Formula & Space group & System & experimental value & Functional & Remark & Result \\
\hline
tetragonal AlNO$_4$ & I-4 & - & - & MACE-MPA-0 (machine-learned potential) & - & G$_{Hill}$ 32.04 GPa; Young's modulus (Voigt–Reuss–Hill average) 82.65 GPa; elastic modulus C$_{11}$ 121.2 GPa; elastic modulus C$_{12}$ 12.77 GPa; elastic modulus C$_{13}$ 55.75 GPa; elastic modulus C$_{33}$ 105.0 GPa \\
SnSi3 & P-4m2 & on the lattice of GeSi3 & - & SevenNet-l3i5 (machine-learned potential) & - & elastic modulus C$_{44}$ 28.96 GPa; ν (Hill average) 0.380; longitudinal acoustic velocity (polycrystalline average) 5.881 km/s; polycrystalline transverse sound velocity 2.588 km/s; Debye temperature derived from elastic moduli 314.3 K \\
rhombohedral GeSb$_2$Te$_4$ & R-3m & - & - & PBEsol & - & V/N 28.9 Å^3/atom \\
hexagonal GeSiC$_2$ & P-6m2 & - & - & LDA & - & V/N 14.4 Å^3/atom \\
monoclinic Zn$_2$SO & Cm & shear strain of +4.5% between the [001] and [100] directions & ZnO0.5S0.5 (alloy): band gap = 2.6 eV (films by pulsed laser deposition and ALD) & GLLB-SC & - & calculated band-gap energy 2.70 eV \\
hexagonal GeSiO$_4$ & P-6m2 & - & - & PBEsol & - & m$_e$* 0.52 mₑ \\
tetragonal BaCaRu₂O₆ & P4/mmm, No. 123 & - & - & PBE & - & theoretical density 6.252 g/cm³; mean distance to the closest neighbouring atom 2.138 Å; lattice parameter a 3.987 Å; unit-cell edge length c 7.947 Å; average nearest-neighbor distance at the 12-coordinate Ca site 2.753 Å \\
CsKSn2Cl6 & P4/mmm & - & - & SevenNet-l3i5 (machine-learned potential) & - & G$_{Hill}$ 8.14 GPa; Young's modulus (Voigt–Reuss–Hill average) 21.72 GPa; elastic modulus C$_{11}$ 46.66 GPa; elastic modulus C$_{12}$ 9.28 GPa; elastic modulus C$_{13}$ 9.53 GPa; elastic modulus C$_{33}$ 46.50 GPa \\
monoclinic SiGe$_5$N$_8$ & Pm & (001)-plane biaxial strain: +1.6%, cell clamped out of plane & - & PBE & - & m$_e$* 0.25 mₑ \\
tetragonal IrSr$_2$O$_4$ & I4/mmm & under 3 GPa & - & r2SCAN & - & DOS within ~0.2 eV of E$_F$ 0.494 states/eV per atom \\
rhombohedral SnSb$_2$Te$_4$ & R-3m & -3.6% uniaxial strain parallel to [11-20] & unstrained SnSb2Te4 (R-3m): volume = 31.94 Å³/atom (diffraction) & rev-vdW-DF2 & - & V/N 32.2 Å^3/atom \\
Al2TeSe & R3m & - & - & PBE+D3(BJ) & without LO-TO splitting & highest-frequency Γ mode without LO–TO splitting 447 cm^-1 \\